{"formula": "HZO (HfZrO4)", "sg": "Pmmn, orthorhombic", "case": "(001)-plane biaxial strain: -1.6%", "xc": "DFT-LDA", "V/N [Å³ per atom]": 10}
{"formula": "NbTeF2", "sg": "P4/mmm", "xc": "SCAN", "V/N [Å³ per atom]": 23}
{"formula": "MnHg2S3", "sg": "I-4m2, tetragonal", "case": "(100)-plane biaxial strain: +1%", "xc": "DFT (PBEsol)", "V/N [Å³ per atom]": 23}
{"formula": "PdNi3Si4", "sg": "Pm, monoclinic", "xc": "DFT (PBEsol)", "V/N [Å³ per atom]": 13}
{"formula": "Co5Pd", "sg": "P-3m1, trigonal", "case": "-2.4% [1-100] uniaxial strain", "xc": "DFT (PBEsol)", "V/N [Å³ per atom]": 11}
{"formula": "BiSc2InN4", "sg": "P4/mmm, tetragonal", "xc": "PET-OMat-S (machine-learned potential)", "V/N [Å³ per atom]": 13}
{"formula": "trigonal tellurium", "sg": "P3121, trigonal", "case": "(10-10)-plane biaxial strain: +1.5%", "xc": "PET-OMAD-S (machine-learned potential)", "V/N [Å³ per atom]": 32, "lab value": "unstrained Te (P3121): volume 33.99 Å³/atom (diffraction)"}
{"formula": "Ba2Mn2Sb2O", "sg": "P63/mmc, hexagonal", "xc": "DFT (PBE)", "V/N [Å³ per atom]": 28, "lab value": "volume 27.50 Å³/atom (diffraction)"}
{"formula": "In3PAsSb", "sg": "Cm, monoclinic", "xc": "DFT (PBEsol)", "V/N [Å³ per atom]": 29}
{"formula": "Li5ZrP3", "sg": "C2/c, monoclinic", "xc": "DFT (PBE)", "V/N [Å³ per atom]": 18}
{"formula": "zinc-blende SiGe", "sg": "F-43m", "case": "at 2 GPa", "xc": "DFT (PBE)", "V/N [Å³ per atom]": 21}
{"formula": "TiMoN2", "sg": "P63/mmc", "case": "-2% biaxial strain in the (0001) plane", "xc": "PET-OMat-S (machine-learned potential)", "V/N [Å³ per atom]": 10}
{"formula": "La3Si2", "sg": "P4/mbm, tetragonal", "xc": "DFT-LDA", "V/N [Å³ per atom]": 26}
{"formula": "TaNbAl6", "sg": "Cmmm, orthorhombic", "case": "(010)-plane biaxial strain: -0.75%", "xc": "MACE-MPA-0 (machine-learned potential)", "V/N [Å³ per atom]": 15}
{"formula": "Ge7Si", "sg": "P3m1, trigonal", "case": "(0001)-plane biaxial strain: +2%", "xc": "DFT (PBE)", "V/N [Å³ per atom]": 24}
{"formula": "rock salt sodium bromide", "sg": "Fm-3m, cubic", "case": "(001)-plane biaxial strain: -2.4%", "xc": "DFT (PBEsol)", "V/N [Å³ per atom]": 25, "lab value": "unstrained NaBr (Fm-3m): volume 26.64 Å³/atom (diffraction)"}
{"formula": "rhombohedral BaTiO3", "sg": "R3m", "case": "+0.8% uniaxial strain along [0001]", "xc": "DFT (PBEsol)", "V/N [Å³ per atom]": 13, "lab value": "unstrained BaTiO3 (R3m): volume 12.84 Å³/atom (diffraction)"}
{"formula": "TiGeSi2O8", "sg": "Immm", "case": "+1% biaxial strain in the (100) plane", "xc": "rigid-ion Morse (force field)", "V/N [Å³ per atom]": 9}
{"formula": "CoNiAu2Sn4", "sg": "C2/m, monoclinic", "xc": "r2SCAN meta-GGA", "V/N [Å³ per atom]": 19}
{"formula": "Fe3Co2Ni", "sg": "P4/mmm, tetragonal", "case": "(100)-plane biaxial strain: -0.5%", "xc": "MACE-MPA-0 (machine-learned potential)", "V/N [Å³ per atom]": 12}
{"formula": "TlCr2CoO6", "sg": "C2/m", "xc": "PBE+U", "V/N [Å³ per atom]": 12}
{"formula": "PbTiTe3", "sg": "R3m, rhombohedral", "xc": "DFT-LDA", "V/N [Å³ per atom]": 28}
{"formula": "KPdIn", "sg": "F-43m, cubic", "case": "1.5 GPa", "xc": "MS2", "V/N [Å³ per atom]": 27}
{"formula": "MgCdNF", "sg": "P3m1, trigonal", "xc": "PET-OMat-S (machine-learned potential)", "V/N [Å³ per atom]": 16}